{"formula": "CuPt-ordered GaAlAs2", "xc": "DFT-PBEsol", "remark": "without LO-TO splitting", "highest phonon wavenumber at q = 0 (without LO–TO splitting) [cm⁻¹]": 352}
{"formula": "HfInSe", "sg": "P4/nmm", "xc": "hybrid DFT (HSE06)", "remark": "without LO-TO splitting", "highest phonon wavenumber at q = 0 (without LO–TO splitting) [cm⁻¹]": 226}
{"formula": "rhombohedral Ca3Zn3BiAs2H3", "sg": "R3", "xc": "PET-OMat-S (machine-learned potential)", "remark": "without LO-TO splitting", "highest phonon wavenumber at q = 0 (without LO–TO splitting) [cm⁻¹]": 1261}
{"formula": "tetragonal Ti4WCu3", "sg": "P4/mmm", "xc": "PET-OMat-S (machine-learned potential)", "remark": "without LO-TO splitting", "highest phonon wavenumber at q = 0 (without LO–TO splitting) [cm⁻¹]": 279}
{"formula": "2H-tungsten diselenide", "case": "+1.5% [11-20] uniaxial strain", "xc": "r2SCAN+D3(BJ)", "remark": "without LO-TO splitting", "highest phonon wavenumber at q = 0 (without LO–TO splitting) [cm⁻¹]": 309, "experiment": "unstrained WSe2 (P63/mmc): highest zone-centre phonon = 310 cm⁻¹ (resonant Raman scattering)"}
{"formula": "cubic Ni4SnSiO8", "sg": "F-43m", "case": "at 4 GPa", "xc": "DFT-PBEsol", "remark": "without LO-TO splitting", "highest phonon wavenumber at q = 0 (without LO–TO splitting) [cm⁻¹]": 747}
{"formula": "rhombohedral Lu2PbI2", "sg": "R-3m", "case": "-0.75% equibiaxial strain in (0001)", "xc": "r2SCAN+D3(BJ)", "remark": "without LO-TO splitting", "highest phonon wavenumber at q = 0 (without LO–TO splitting) [cm⁻¹]": 143}
{"formula": "η-AuSn4", "sg": "Ccce", "case": "+1.6% strain along [001], no Poisson relaxation", "xc": "DFT (r2SCAN)", "remark": "without LO-TO splitting", "highest phonon wavenumber at q = 0 (without LO–TO splitting) [cm⁻¹]": 130}